Computed values

formula & space group & case & method & remark & result & expt. \\
\hline
Li2ZnGeSe2S2 & C2 & - & r2SCAN+rVV10 & - & volume 21.2 Å³/atom & - \\
Co3B & I4/mcm & - & r²SCAN & - & largest atomic moment 2.05 μB; magnetisation 1.38 T; size of the spin polarisation at Fermi level 51 %; lead of parallel spins over the best other order 31 meV per magnetic atom & Co3B (Pnma): ordered moment = 1.116 μB (for Co, saturation magnetization), saturation moment per atom = 0.84 μB (printed per 3d atom) \\
copper(I) sulfide (Cu$_{2}$S) & P2$_{1}$ & - & r²SCAN & - & net moment 0.00 μB/atom & - \\
Hg17Te2 & Pm & - & r2SCAN+rVV10 & - & density 12.02 g/cm³; cohesive energy 0.93 eV/atom; states at Fermi level 0.26 per eV per atom & - \\
Pb$_{2}$MnO$_{6}$ & P4$_{2}$/mnm & element: O & r2SCAN+U & - & energy of a vacancy of O in a face -0.16 eV & - \\
magnesium pyroarsenate (Mg$_{2}$As$_{2}$O$_{7}$) & Fd$\bar{3}$m & - & HSEsol & - & volume 9.3 Å³/atom & Mg2As2O7 (C2/m): volume = 11.77 Å³/atom (diffraction) \\
vanadium dioxyfluoride (VO$_{2}$F) & Cc & - & r2SCAN+rVV10 & - & shear modulus 38 GPa; Young's modulus 87 GPa & - \\
Sb2TeSe2 & R3m & - & HSE06 & - & calculated least direct gap 0.64 eV & - \\
Ti$_{2}$V$_{3}$Ru$_{2}$Cd$_{3}$ & P4/mmm & - & r²SCAN & the magnetic order is undecided & net moment 0.00 μB/atom & - \\
CaCo3As8O16 & P-4b2 & - & r2SCAN+U & - & volume 15.1 Å³/atom & - \\
ScIrTe$_{4}$ & P2/m & - & r2SCAN+D4 & - & bulk modulus 36 GPa & - \\
InAlF$_{6}$ & Fm$\bar{3}$m & - & the RPA on the rivals' mixture (on r2SCAN's orbitals) & - & energy above the rivals' mixture by the RPA 8 meV per atom & - \\